Simulation summary

crystal & space group & case & theory & remark & result & experiment \\
\hline
Bi6Ag3Pt2Ni & R-3, no. 148 & - & AM05 & - & calculated energy band gap 0.00 eV & - \\
La4SiGeS2 & I-4m2, no. 119 & - & PET-OMat-S (machine-learned potential) & - & lowest ω_opt(Γ) (< 0 if imaginary) 80.63 1/cm & - \\
Al5In3P6Sb2 & R3m, no. 160 & - & PET-MAD-S 1.6 (machine-learned potential) & - & E_form -0.43 eV atom⁻¹ & - \\
RuIr & Pmma, no. 51 & - & RPA@r²SCAN & - & enthalpy of mixing ΔH_mix with respect to pure P63/mmc ruthenium and P63/mmc iridium -101.2 meV per atom & - \\
Al3Ru4Ta & P4/mmm, no. 123 & - & DFT (PBEsol) & - & lowest ω_opt(Γ) (< 0 if imaginary) 131.5 1/cm; phonon-limited basal-plane resistivity at 300 K 11.44 μΩ cm; phonon resistivity ρph parallel to c at T = 300 K 11.48 μΩ cm; electron-phonon mass enhancement parameter λ 0.229; electron mean free path at 300 K 11.98 nm & - \\
Zn4Hg2TeSSe4 & C2, no. 5 & +2.4% shear deformation between [100] and [010] & PET-MAD-S 1.6 (machine-learned potential) & - & strain energy 1.416 meV per atom; τ_shear 0.747 GPa & - \\
ordered Sn0.2Si0.3Ge0.5 & R3m, no. 160 & - & r2SCAN meta-GGA & - & atomic volume 24.1 Å³/atom & - \\
Co3Pt & Pm-3m & - & DFT (PBEsol) & - & net spin moment 1.40 μB per atom & - \\
Tl2SBr2Cl4 & I4/mmm, no. 139 & - & DFT-LDA & - & atomic volume 24.2 Å³/atom & - \\
Lu2BaSe3 & P-3m1, no. 164 & - & HSE06 hybrid DFT & - & E_form -1.91 eV atom⁻¹ & - \\
ordered Ti0.75Zr0.25 & P-6m2, no. 187 & - & DFT (PBEsol) & - & basal-plane resistivity scaling figure of merit (ρ0λ) 13.35 10⁻¹⁶ Ω m²; ρλ along the c-axis 21.38 10⁻¹⁶ Ω m² & - \\
ordered Na0.75Li0.25Br & Pm-3m, no. 221 & - & r2SCAN meta-GGA & - & atomic volume 25.2 Å³/atom & - \\
wurtz-stannite GaCd2AgSe4 & - & - & HSE06 hybrid DFT & - & calculated energy band gap 1.49 eV & band gap = 1.7 eV (293 K, optical absorption edge) \\
BiLaRb2TeS3 & Pm, no. 6 & - & PET-OMAD-S (machine-learned potential) & - & atomic volume 31.4 Å³/atom & - \\
InGaS2 & R3m & -0.5% uniaxial strain along [0001] & DFT-LDA & - & strain energy 0.062 meV per atom; uniaxial stress (+ tensile, − compressive) -0.196 GPa & - \\
Al6NiRu5 & P4/mmm, no. 123 & - & LAK & doubtful: it includes the strain energy of another functional's geometry & E_form -0.74 eV atom⁻¹ & - \\
Ag2AuCu & P4/mmm & - & DFT (PBEsol) & - & elastic Debye temperature θD 230.7 K & - \\
Al3In2As3Sb2 & Imm2, no. 44 & - & DD-PBE0 & - & calculated energy band gap 0.81 eV & - \\
MgCu2SnTeSe3 & Cm & - & r2SCAN meta-GGA & - & mean bond length between the Te site and its 4 nearest neighbours 2.669 Å & - \\
HfSe & P-6m2, no. 187 & - & BEEF-vdW & - & atomic volume 19.6 Å³/atom & - \\
B7P2As3Sb2 & R3m, no. 160 & - & r2SCAN meta-GGA & - & atomic volume 14.3 Å³/atom & - \\
Ga2CuAsS2 & I-4m2, no. 119 & -2% strain applied along the [100] axis & HSE06 hybrid DFT & - & lowest ω_opt(Γ) (< 0 if imaginary) 73.90 1/cm & - \\
GaZr3N & Cmcm, no. 63 & - & DFT (PBEsol) & - & bulk modulus K 153 GPa & - \\
α-gallium mononitride & - & (11-20) plane strained biaxially by +1% & DD-r²SCANH & - & calculated direct gap Eg,dir 3.502 eV & unstrained GaN (hexagonal, P63mc): band gap = 3.4 eV \\
Pb4PtPd3 & Pm, no. 6 & in the unit cell of Pd3PtSn4 & HSE12s+SOC & - & average DOS within approximately ±0.2 eV of the Fermi level 0.271 states/eV per atom & - \\
In2GaAs2Sb & P3m1, no. 156 & - & HSE06 hybrid DFT & - & calculated energy band gap 0.00 eV & - \\
zincblende magnesium telluride & - & -1.2% strain applied along the [110] axis & r2SCAN meta-GGA & - & calculated direct gap Eg,dir 3.065 eV & unstrained MgTe (F-43m): band gap = 3.5 eV (quoted in the Experimental column of Table 1) \\
GeNb3C3Sn & Pmm2, no. 25 & - & rVV10 & - & E_form 0.21 eV atom⁻¹ & - \\
ZnAgNi2 & Fm-3m, no. 225 & P = 16 GPa & WC & - & lowest ω_opt(Γ) (< 0 if imaginary) 203.8 1/cm & - \\
Nb2HfYGe2 & P4mm, no. 99 & - & HSEsol & - & calculated energy band gap 0.00 eV & - \\
Ga4Mn & Im-3m, no. 229 & - & r2SCAN meta-GGA & - & unit cell dimension a 5.572 Å; crystal density 6.409 g/cm3; average nearest-neighbour interatomic distance 2.413 Å; distance from gallium to the closest atom in its first coordination shell 2.413 Å; maximum distance from Ga to its first-shell neighbors 2.413 Å & a = 5.596 Å (cubic PtHg4 type, 300 K, powder X-ray diffraction) \\
C40 VSi2 & P6222 & - & HISS & without LO-TO splitting & highest-frequency Γ mode without LO–TO splitting 471 1/cm & - \\